First-principles data

Q: What does r²SCAN give for As2KSbZn4 in R-3m?
A: The average volume per atom is 23 Å³ per atom.

Q: What does r²SCAN give for CdMg4N4Zn in R-3m?
A: The net magnetization is 0.0 μB/atom.

Q: What does r2SCAN+rVV10 give for AsCaRb in Pnma?
A: The net magnetization is 0.0 μB/atom.

Task: estimate the r2SCAN+U result for CrO3Sr in P3121.
Answer: formation energy from the elements -2.6 eV per atom

Q: What does HSE give for matteuccite (NaHSO4·H2O)?
A: The theoretical minimum direct energy gap is 7.57 eV.

Q: What does r2SCAN+rVV10 give for β-Na2S2 in P63/mmc?
A: The average volume per atom is 22 Å³ per atom.
In experiments on Na2S2 (R-3m), the volume is 26.23 Å³/atom (diffraction).

Task: estimate the r²SCAN result for CsLiS5Sn2 in P1.
Answer: formation energy from the elements -0.9 eV per atom

Task: estimate the r2SCAN+rVV10 result for BaP2Zn2 in P-3m1.
Answer: mass per unit volume 5.03 g/cm³, energy relative to competing phases 50 meV/atom and atomisation energy per atom 3.34 eV per atom

Q: What does GGA-PBEsol give for AuBr4Rb in P21/c?
A: The theoretical E_gap is 1.5 eV.

Task: estimate the r²SCAN result for Al4Ca in I4/mmm.
Answer: average volume per atom 21 Å³ per atom

Q: What does r2SCAN+U give for Fe2Mn3O8Si in R3m?
A: The net magnetization is 1.1 μB/atom.

Task: estimate the HSE result for KNO2 in Cm.
Answer: theoretical E_gap 4.5 eV